Computed values

According to DFT (r2SCAN), PbHfSi₂CGe₃ in #8 has an avg. NN distance at the Pb site (2 neighbors) of 2.362 Å.
At the DFT (r2SCAN) level, InRh₄NbMg₂ in #123 shows a basal-plane ρe-ph at 300 K of 13.60 micro-ohm cm, a phonon-limited resistivity along the c axis at 300 K of 8.623 micro-ohm cm, an electron-phonon coupling constant λ of 0.123 and a conduction-electron mean free path at 300 K of 23.59 nm.
According to DFT-LDA, T′-CuLa₂O₄ in #139 (+2% biaxial strain parallel to (001)) has an average DOS within approximately ±0.2 eV of the Fermi level of 0.273 states/eV per atom.
At the SCAN+rVV10 level, CSi₅ in #44 shows a formation energy from the elements of 0.12 eV/atom.
According to r2SCAN+rVV10, MoNb₃CN₂ in #71 has an average DOS within approximately ±0.2 eV of the Fermi level of 0.368 states/eV per atom.
According to DFT (PBEsol), MgBaTe₂ in #123 has a bulk modulus B0 of 36 GPa.
According to DFT (PBEsol), PbSnAu₂Li₂O₄ in #5 has a formation energy from the elements of -1.03 eV/atom.
At the TM level, AlGa₃P₃N in #6 (remark: doubtful: the cell isn't fully relaxed) shows a formation energy from the elements of -0.39 eV/atom.
At the DFT (PBEsol) level, BaAuSn in P63/mmc (+1.5% biaxial strain in the (11-20) plane) shows an average DOS within approximately ±0.2 eV of the Fermi level of 1.040 states/eV per atom, a strain-induced change in total energy of 2.125 meV/atom and a mean biaxial stress (tension positive) of 0.696 GPa.
According to hybrid DFT (HSE06), MnMo₂S₂Se₄ in #156 (remark: not the ground state; doubtful: it includes the strain energy of another functional's geometry) has a formation energy from the elements of -0.60 eV/atom.
At the hybrid DFT (HSE06) level, PtPdMg₂Ca in #63 shows an atomic volume of 20.8 Å3/atom.
According to optPBE-vdW, Ti₂SiGe₃ in #156 has a formation energy from the elements of 0.30 eV/atom.
At the hybrid DFT (HSE06) level, In₂MnS₂Se₂ in #1 (remark: without LO-TO splitting) shows a highest Γ-point phonon frequency of 315 1/cm.
According to hybrid DFT (HSE06), Mg₄KAs₃ in #123 has a calculated band gap of 1.55 eV.
According to optB88-vdW, Ga₃PAsSb in #20 has an atomic volume of 25.0 Å3/atom.
At the DFT (PBEsol) level, CaSrNI in #166 shows an elastic modulus C33 of 92.12 GPa, an elastic modulus C44 of 27.33 GPa, a Poisson's ratio (Hill) of 0.248, a vL (polycrystal) of 4.446 km/s, a transverse wave speed cT in a polycrystalline solid of 2.574 km/s and a θD from the mean sound velocity of 295.0 K.
According to HISS, YSc3In2N6 in P2/m has a calculated minimum direct band gap of 2.510 eV.
At the DFT (PBEsol) level, VMo3 in Fm-3m (on the lattice of NbMo3) shows an average DOS within approximately ±0.2 eV of the Fermi level of 0.556 states/eV per atom, a mean Fermi velocity ⟨vF⟩ of 6.080 10⁵ m/s, a Drude ħω_p (rms average over x, y and z) of 7.106 eV and a (ρλ)_avg over directions of 7.556 10⁻¹⁶ Ω m².
According to SevenNet-0 (machine-learned potential), ZrSc₂MgO₆ in #146 has a Voigt–Reuss–Hill shear modulus of 69.59 GPa, a VRH Young's modulus of 181.8 GPa, an elastic modulus C11 of 267.7 GPa, an elastic modulus C12 of 129.6 GPa, an elastic modulus C13 of 101.6 GPa and an elastic modulus C33 of 221.9 GPa.
At the DFT (r2SCAN) level, chalcopyrite CuBS₂ (+3% biaxial strain parallel to (110)) shows a lattice constant a of 5.026 Å, a c lattice constant of 9.314 Å, a ρ_calc of 3.914 g/cm³, a mean nearest-neighbour (NN) spacing of 2.038 Å, a d_min(B–first shell) of 1.961 Å and a maximum distance from B to its first-shell neighbors of 1.994 Å. Measurements on unstrained CuBS2 (I-42d) find a = 5.044, c = 8.947 Å (powder X-ray diffraction).
At the SevenNet-0+D3(BJ) (machine-learned potential) level, Rb₂TeO₄ in #121 shows a lowest optical phonon frequency at Γ (imaginary shown as negative) of 29.65 1/cm.
According to PBEsol+SOC, PbNi₅ in #155 (using the Pd₅Pb cell parameters) has an average DOS within approximately ±0.2 eV of the Fermi level of 1.830 states/eV per atom, a maximum atom-resolved spin moment of 0.500 Bohr magnetons and a largest magnitude of the atomic orbital moment μL of 0.067 Bohr magnetons.
According to HSE06+D3(BJ), Au2Br3Cl in Pm (at 2 GPa) (remark: doubtful: the run may have ended in a false, metastable or unconverged electronic or spin state) has a calculated band gap of 0.00 eV.
At the DFT (r2SCAN) level, NbSi4C5 in P3m1 shows a ρ_calc of 3.963 g/cm³, a mean nearest-neighbour (NN) spacing of 1.912 Å, a lattice constant a of 3.125 Å, a c lattice constant of 13.14 Å and an avg. NN distance at the Nb site (4 neighbors) of 2.073 Å.